First-principles data

With GGA-PBEsol, we obtain for rutile F2Fe (on the lattice of MnF2) (remark: doubtful) a mean distance to the nearest neighbour of 2.058 Å.
With GGA-PBEsol, we obtain for MgO2Zn (C2/m, #12) (-1.2% uniaxial strain along [100]) a longest distance from O to its first shell of neighbours of 2.150 Å and a mean transverse strain of 0.298 %.
With GGA-PBEsol, we obtain for Pb5Ge2Si5 (P3m1) (on the lattice of Sn5Ge2Si5) a density of states within about 0.4 eV of the Fermi level of 0.382 states/eV per atom.
With GGA-PBE, we obtain for InIrPt2 (P4/mmm, #123) a formation energy of -0.1 eV per atom.
With GLLB-SC, we obtain for GeSi10Sn (Cm, #8) (-3% biaxial strain in the (100) plane, other dimensions held) a computed band gap of 0.6 eV.
Calculations on Gd3LaS6 (P3m1, #156) with GGA-PBE yield a volume of 25 Å³ per atom.
Calculations on O5SiW (Pm, #6) (+1.5% biaxial strain in the (001) plane) with GLLB-SC (remark: doubtful) yield a hole mass (harmonic mean over directions) of 4.387 m_e.
Calculations on Cd8SSe7 (Pm, #6) (+4.5% shear strain between [100] and [001]) with GGA-PBE yield an electron effective mass of 0.08 electron masses.
Calculations on Si2TmV (I41/amd, #141) with GGA-PBE yield a volume of 17 Å³ per atom.
With GGA-PBE, we obtain for LaPt2Si2 (I4/mmm) a density of states within about 0.2 eV of the Fermi level of 0.597 states/eV per atom.
Calculations on IrNiSi2V2 (R3m, #160) with PET-OMat-S (machine-learned potential) yield a formation energy of -0.5 eV per atom.
Calculations on LaF3 (P63/m) with DFT-LDA yield a volume of 16 Å³ per atom. In experiments on LaF3 (P-3c1), the volume is 13.80 Å³/atom (diffraction).
With GGA-PBEsol, we obtain for Al2O5Si (Cmcm, #63) a volume of 9 Å³ per atom. In experiments on Al2O5Si (P-1), the volume is 9.17 Å³/atom (diffraction).
Calculations on Pd4SiSn3 (R3, #146) with GGA-PBEsol yield a density of states within about 0.2 eV of the Fermi level of 0.430 states/eV per atom.
Calculations on IrRu (R-3m, #166) (+2.4% shear strain between [0001] and [1-100]) with GGA-PBEsol yield a density of states within about 0.2 eV of the Fermi level of 0.894 states/eV per atom, a mean Fermi velocity of 7.016 10⁵ m/s, an energy relative to the unstrained cell of 5.629 meV/atom and a shear stress of 5.439 GPa.
With r²SCAN, we obtain for BrMoPZr (Pmm2, #25) a density of states within about 0.2 eV of the Fermi level of 0.447 states/eV per atom and a mean Fermi velocity of 2.425 10⁵ m/s.
With GGA-PBEsol, we obtain for a freestanding sheet of PtS2Se2Zr (+4.5% uniaxial strain along a shortest lattice vector, other dimensions held) a computed smallest direct gap of 1.107 eV.
Calculations on a freestanding sheet of Mo2NbS3Se3 (+0.5% biaxial strain in its plane) with GGA-PBE yield a density of states within about 0.2 eV of the Fermi level of 0.389 states/eV per atom, an energy relative to the unstrained cell of 0.482 meV/atom and a mean in-plane stress, positive in tension of 0.653 N/m.
With GGA-PBEsol, we obtain for Bi2Sn3 (P-3m1, #164) (on the lattice of Pb3Bi2) (remark: doubtful) a density of states within about 0.2 eV of the Fermi level of 0.426 states/eV per atom.
Calculations on GeMg2N4Si (P21, #4) with GGA-PBE (remark: doubtful: it includes the strain energy of another functional's geometry) yield a formation energy of -0.8 eV per atom.
With revPBE, we obtain for a freestanding sheet of BrOV (+2% biaxial strain in its plane) a density of states within about 0.2 eV of the Fermi level of 0.820 states/eV per atom, a spin polarisation near the Fermi level of 100 %, a largest spin moment on one atom of 1.966 μB, an energy relative to the unstrained cell of 5.826 meV/atom and a mean in-plane stress, positive in tension of 1.918 N/m.
With revPBE+D3(BJ), we obtain for Al2F9Ga (P-3m1, #164) an electron effective mass of 0.94 electron masses.
With Stillinger-Weber (force field), we obtain for HgS2Te2Zn3 (P3m1, #156) a shear modulus (Hill average) of 30.10 GPa, a Young's modulus (Hill average) of 80.22 GPa, an elastic constant C11 of 135.7 GPa, an elastic constant C12 of 69.06 GPa, an elastic constant C13 of 51.18 GPa and an elastic constant C33 of 111.8 GPa.
Calculations on AgCl6CrCs2 (P-3m1, #164) (-2% uniaxial strain along [11-20]) with GGA-PBE yield a magnetic moment of 0.3 μB per atom.